Computed values

HSE06 predicts that BaCaSn (space group Pnma) has a volume of 38.3 Å³ per atom.
r2SCAN gives Hf3GeO8 (space group I-42m) a volume of 10.8 Å³ per atom.
In experiments on Sr2Sn (Pnma), the volume is 37.95 Å³/atom (diffraction). HSE06 predicts that Sr2Sn (space group Pnma) has a volume of 38.4 Å³ per atom.
r2SCAN predicts that AgFeF5 (space group C2/c) has a volume of 14.2 Å³ per atom.
Experiment gives In2S3 (R-3c) a volume of 21.83 Å³/atom (diffraction). HSE06 gives In2S3 (space group Cc) a volume of 27.4 Å³ per atom.
r2SCAN gives BaSr2Sb2O8 (space group R-3m) a volume of 16.2 Å³ per atom.
r2SCAN predicts that Zn2SnSe4 (space group I-4) has a volume of 25.6 Å³ per atom.
r2SCAN gives RbSc5Te8 (space group C2/m) a volume of 32.1 Å³ per atom.
r2SCAN gives Mn2FeB2 (space group P4/mbm) a volume of 8.9 Å³ per atom.
In experiments on NaMgF3 (Pnma), the volume is 11.17 Å³/atom (125 K, diffraction). r2SCAN gives NaMgF3 (space group Pnma) a volume of 11.1 Å³ per atom.
When Rb0.5Li0.5Br (Cmcm) is measured, the volume is 31.56 Å³/atom (diffraction). r²SCAN+rVV10 predicts that ordered Rb0.5Li0.5Br (space group Cmcm) has a volume of 30.6 Å³ per atom.
r2SCAN predicts that L12 Ni3Pt (space group Pm-3m) has a volume of 11.9 Å³ per atom.